DFT results

Crystal, Symmetry, System, Method, Remark, Result, expt.
MgB2Ge2, #58, -, r2SCAN, doubtful, mean density of states in a window of roughly ±0.2 eV centred on EF 0.090 states/eV per atom, -
MoSiC2, #156, "biaxially strained by +3% in the (10-10) plane, cell otherwise fixed", PBEsol, -, ⟨vF⟩ 3.479 10⁵ m/s; E_strain 32.93 meV atom⁻¹; direction-averaged in-plane stress σip (positive for tension) 14.33 GPa, -
ZnGeN2, #160, at 10 GPa, PBEsol, -, lowest optical-branch frequency at the BZ center (negative for an imaginary mode) 112.8 cm-1, -
B2 AgCd, -, -, WC, -, volume per atom 18.2 Å3/atom, volume = 18.46 Å³/atom (diffraction)
Ta10Ge3Si3, #42, "+2% strain along the [100] axis, no transverse cell relaxation", WC, -, mean density of states in a window of roughly ±0.4 eV centred on EF 0.384 states/eV per atom, -
InAuSb2, #115, -, PBEsol, -, elastic tensor component C13 49.65 GPa; elastic tensor component C33 56.35 GPa; elastic tensor component C44 7.55 GPa; polycrystalline Poisson's ratio ν (Hill average) 0.442; longitudinal wave speed cL in a polycrystal 2.879 km s⁻¹; transverse elastic wave velocity in the polycrystal 0.928 km s⁻¹, -
Li2TaNbO6, R3, +2.25% biaxial strain in the (11-20) plane, PET-OMAD-S (machine-learned potential), -, volume per atom 10.8 Å3/atom, -
Ag2F3, #167, -, revPBE, -, mean density of states in a window of roughly ±0.2 eV centred on EF 1.081 states/eV per atom, -
Ge5C3, #25, -, PBE, -, volume per atom 14.6 Å3/atom, -
Zr2NbRu3Si3, #38, uniaxial [010] strain of -3%, PBEsol, -, distance from Zr to its farthest first-shell neighbor 3.067 Å; mean lateral strain ε_lat 1.058 %, -
A-type Lu2O3, P-3m1, -, PW91, -, calculated electronic band gap 3.90 eV, "Lu2O3 (cubic, Ia-3): band gap = 5.8 eV"
InGaO2, #65, -, PBE, -, formation enthalpy -1.30 eV atom⁻¹, -
Al2PAs, R3m, at 2 GPa, LDA, -, calculated electronic band gap 1.26 eV, -
La2PtSi6, Amm2, -, PBE, -, volume per atom 20.8 Å3/atom, -
NdFeS3, Pm-3m, -, PET-OMat-S (machine-learned potential), -, volume per atom 18.8 Å3/atom, -
Ni4B3, #15, under biaxial strain of +1% in the (100) plane, vdW-DF-C09, -, mean density of states in a window of roughly ±0.4 eV centred on EF 0.430 states/eV per atom; E_strain 1.717 meV atom⁻¹; direction-averaged in-plane stress σip (positive for tension) 3.109 GPa, -
K3TaO8, I-42m, +1.6% biaxial strain in the (001) plane, PBEsol, -, effective mass of electrons 1.48 m₀, -
HfZrO4, P21/m, -, PBEsol, -, volume per atom 20.7 Å3/atom, -
Ti2PtSe2Te4, #156, uniaxial [11-20] strain of -1.5%, rev-vdW-DF2, -, c-axis length 18.14 Å; mass density 7.068 g/cm³; mean nearest-neighbor separation 2.656 Å; shortest Se–neighbor distance in the first coordination shell 2.573 Å; distance from Se to its farthest first-shell neighbor 2.593 Å; mean lateral strain ε_lat 0.562 %, -
CdI2-type PtSe2, -, uniaxial [1-100] strain of -3%, PBE+D3(BJ), -, mean density of states in a window of roughly ±0.2 eV centred on EF 0.242 states/eV per atom; E_strain 7.514 meV atom⁻¹; uniaxial stress (tension positive) -3.912 GPa, -
Mg2Hg2SeTe3, #6, -, SevenNet-0 (machine-learned potential), -, compression modulus 37 GPa, -
CuAu-ordered InGaSb2, P-4m2, -, PBEsol, doubtful, G_VRH 20.40 GPa; aggregate Young's modulus Y (VRH) 53.41 GPa; elastic tensor component C11 70.58 GPa; elastic tensor component C12 33.67 GPa; elastic tensor component C13 35.40 GPa; elastic tensor component C33 69.82 GPa, -
CuBiO3, #167, -, PBE+D3(BJ), doubtful, mean density of states in a window of roughly ±0.2 eV centred on EF 0.452 states/eV per atom, -
CaAu2Si2, #139, at the lattice parameters of LaAu2Si2, PBE, -, ρ0 × λ (∥ c) 12.64 10⁻¹⁶ Ω m², -
CuAl2-type CrSb2, I4/mcm, spins alternating (100) planes, PBE, -, net magnetic moment μ 0.00 μB per atom, CrSb2 (I4/mcm): saturation moment per atom = 0.4 μB (saturation moment)
In4AsN3, #215, uniaxial [001] strain of -1.5%, CHGNet 0.3.0 (machine-learned potential), -, E_strain 0.347 meV atom⁻¹; uniaxial stress (tension positive) -0.398 GPa, -
HfW3C2, #194, under biaxial strain of -2% in the (0001) plane, PET-OMAD-S (machine-learned potential), -, volume per atom 12.9 Å3/atom, -
Bi2Sb2Se3STe2, #6, shear strain of +2.25% between the [100] and [010] directions, PBE+D3(BJ), -, mean nearest-neighbor separation 2.842 Å; shortest Se–neighbor distance in the first coordination shell 2.798 Å; distance from Se to its farthest first-shell neighbor 2.886 Å, -
BaPbTi2O6, #123, -, WC, -, calculated Eg (direct) 1.932 eV, -
CoFe, #166, -, EAM (force field), -, volume per atom 11.3 Å3/atom, CoFe (Pm-3m): volume = 11.66 Å³/atom (diffraction)
orthorhombic CsPbBr3, Pnma, -, LAK, -, formation enthalpy -1.71 eV atom⁻¹, -
orthorhombic Sb2Se3, #62, under biaxial strain of +1% in the (100) plane, MACE-MPA-0+D3(BJ) (machine-learned potential), -, E_strain 0.994 meV atom⁻¹; direction-averaged in-plane stress σip (positive for tension) 0.573 GPa, -